First-principles data

formula  space group  system  theory  remark  result  observed
Sr2FeWO6  Fm-3m, #225  -  r2SCAN meta-GGA  without LO-TO splitting  top optical phonon 799 cm-1  -
ZrTi5C6  P4/mmm, #123  -  DFT (PBEsol)  -  volume 10 Å³/atom  -
zinc-blende SiGe  F-43m  +1.5% biaxial strain in the (111) plane  HSE06 hybrid DFT  -  theoretical smallest direct gap 2.173 eV  -
InAu2AsSe4  P1, #1  -  r2SCAN meta-GGA  -  energy of formation -0.2 eV/atom  -
MoP2  Cmc21  -2% biaxial strain in the (100) plane  r2SCAN+rVV10  -  volume 14 Å³/atom  -
SrZnO2  R-3m, #166  -  r2SCAN meta-GGA  -  volume 13 Å³/atom  SrZnO2 (Pnma): volume = 13.90 Å³/atom (diffraction)
β-cristobalite SiO2  I-42d  -  HSE06+BSE  -  binding energy of the lowest direct exciton 1.345 eV; refractive index at 589 nm with excitons 1.545  SiO2 (quartz, P3121): refractive index = 1.553 (at 589.3 nm, 293 K); SiO2 (α-quartz, P3121): exciton binding energy = 0.6 eV (single crystal, approximate, absorption edge minus first exciton peak)
CaHfBi2  C2/m  -  DFT (PBEsol)  -  density of states within about 0.4 eV of the Fermi level 0.291 states/eV per atom; highest zone-centre vibration of the computed cell 181.2 cm⁻¹  -
Ba2Ru4Ge2AsP  Amm2, #38  -  HSE06 hybrid DFT  -  energy of formation -0.8 eV/atom  -
AlGeP  Cm, #8  -  DSH+SOC  -  theoretical band gap 1.2 eV  -
Mg4Pt3AuGa2  C2, #5  +2% biaxial strain in the (001) plane  HSE06 hybrid DFT  -  density of states within about 0.2 eV of the Fermi level 0.258 states/eV per atom; energy relative to the unstrained cell 6.979 meV/atom; mean in-plane stress, positive in tension 3.211 GPa  -
Ca4Au2SbP  P2/m  -  r2SCAN meta-GGA  -  mean distance from the Sb site to its 6 nearest neighbours 3.209 Å  -